First-principles data

crystal; symmetry; system; measured; theory; remark; result
CN2V3; P-3m1; (10-10) face, 10.1-Å-thick slab; -; PBE; -; E_vac − EF 4.21 eV
Al2AsInP2; Imm2; neutral vacancy on the As sublattice (VAs), 30-atom cell, chemical potentials of the pure elements; -; PBEsol; -; defect formation energy 2.74 eV
Cd2Te3Zn; Pm; -; -; LDA; -; directionally averaged hole effective mass (harmonic mean) 0.138 m0
RbKAs2F12; P-1; Ge substituting for As, 1 in 4; -; PBEsol; -; "net magnetic moment of the simulation cell (spin only) 1 μB; maximum atom-resolved spin moment 0.141 μB"
HfS5SeZr; Pm; two-dimensional (2D) nanosheet, 1 monolayer; -; HSE06@PBE; doubtful; ionization potential 6.15 eV
CGeSiSn; R3m; P-for-C substitution (PC), 1/7 substitution; -; PBE; -; substitutional energy -0.99 eV
ilmenite CdO3Sn; R-3; (0001) face, 15.0-Å-thick slab; bulk CdO3Sn (ilmenite, R-3): band gap 3.07 eV; PBE; -; computed bandgap energy 1.52 eV
NiFe; P4/nmm; (100) surface, 5.0 Å film; -; PBE; -; surface energy 2.38 J/m^2
AlCuIr; Pmmm; Ni-for-Cu substitution (NiCu), 1/8 substitution; -; PBEsol; -; "a 2.776 Å; b lattice parameter 4.102 Å; c 4.213 Å; average nearest-neighbor distance at the 10-coordinate dopant site 2.686 Å; volumetric strain based on volume per atom -0.387 %"
Ni3O4Zn; Pm-3m; -; -; LDA (VWN); not the ground state; magnetic moment per atom 0.00 Bohr magnetons per atom
nickeline (AsNi); P6_3/mmc; (11-20) face, 7.2-Å-thick slab; -; PBEsol; -; "⟨dNN⟩ 2.332 Å; separation of the film's two opposite outermost atomic planes 5.524 Å; shortest interatomic distance 2.290 Å"
MgHgSe2; R3m; -; -; r²SCAN+D3(BJ); doubtful: it includes the strain energy of another functional's geometry; formation energy -0.83 eV/atom
MoSSe; -; Cl substituting for Se in a sheet, 14.3% Cl; -; PBE; -; "net magnetic moment of the simulation cell (spin only) 1 μB; maximum atom-resolved spin moment 0.200 μB"
CoFeNi2; Pmmm; -; -; PBEsol; -; "a 2.438 Å; b lattice parameter 3.551 Å; c 4.890 Å; density ρ 9.107 g cm⁻³; ⟨dNN⟩ 2.422 Å; shortest interatomic distance 2.406 Å"
orthorhombic GeSe; -; two-dimensional (2D) nanosheet, 3L; GeSe (Pnma): electron affinity 4.27 eV (ionisation energy less the band gap); PBE0@PBE; -; electron affinity (EA) 3.10 eV
O2Ti; P6_222; (11-20) face, 12.4-Å-thick slab; O2Ti (phase not stated): electron affinity 3.9 eV; r²SCAN+D3(BJ)-ATM; -; electron affinity (EA) 3.98 eV
GeHfO8SiZr; I-4m2; -; -; RPBE; doubtful: it includes the strain energy of another functional's geometry; formation energy -2.66 eV/atom
rhombohedral Sb2Se3; R-3m; two-dimensional (2D) nanosheet, 2L; Sb2Se3 (Pnma): electron affinity 4.15 eV; HSE06; doubtful: the step to a band edge, which was taken from another method's bands, may not hold here; electron affinity (EA) 4.84 eV
AsGa2Sb; -; (11-20) surface slab, parent-cubic {110} orientation, thickness of about 8 Å, with replacement of the outermost arsenic by phosphorus; -; PBEsol; -; computed bandgap energy 0.78 eV
PbSSnTe; R3m; (11-20) face, 8.8-Å-thick slab; -; PBE; -; electron affinity (EA) 3.59 eV
GeO4Si; Cmmm; neutral Si on the Ge site (SiGe), 24-atom cell, chemical potentials of the pure elements; -; MACE-MPA-0 (machine-learned potential); -; defect formation energy -2.91 eV
BaS2Sn; P2_1/c; -; volume 28.57 Å³/atom (diffraction); PET-OMat-S (machine-learned potential); -; V/N 31.0 Å^3/atom
rock-salt LuS; Fm-3m; (110) surface, 7.5 Å film; -; WC; -; E_vac − EF 2.76 eV
AlAs2Ga; P3m1; (11-20) face, 8.0-Å-thick slab; -; PBEsol; -; surface energy 0.66 J/m^2
ZrSn2Se6; -; sheet; -; WC; -; electron affinity (EA) 5.65 eV
rock-salt InN; -; (110) face, 6.6-Å-thick slab; -; PBE+D4; -; E_vac − EF 4.51 eV
CSi5; P-6m2; P-for-Si substitution (PSi) (site 5 of 5), 1/30 substitution; -; SevenNet-0 (machine-learned potential); -; substitutional energy -0.73 eV
Al2C4Mo3Ti3; P3m1; -; -; MACE-MPA-0 (machine-learned potential); -; formation energy -0.46 eV/atom
PbSe2Sn; P4/mmm; -; -; PBEsol; doubtful: the result may have an error that comes from the set-up or the analysis; "GH 30.22 GPa; modulus of elasticity (Hill average) 76.83 GPa; isotropic Poisson ratio (VRH) 0.271; longitudinal sound speed in the polycrystalline material 3.619 km/s; transverse elastic wave velocity in the polycrystal 2.028 km/s; elastic Debye temperature θD 223.1 K"
Ge3SSeTe; Cm; (010) face, 4.0-Å-thick slab; -; HSE06; -; computed minimum direct energy gap 1.737 eV
CaMgGe; F-43m; (110) surface, 4.8 Å film; -; WC; -; computed bandgap energy 0.85 eV
C3Ge2Si5; Cm; Al-for-Si substitution (AlSi) (site 2 of 5), 1/15 substitution; -; PBEsol; -; "a 5.700 Å; b lattice parameter 3.290 Å; c 14.84 Å; average nearest-neighbor distance at the 3-coordinate dopant site 2.066 Å; volumetric strain based on volume per atom 1.374 %"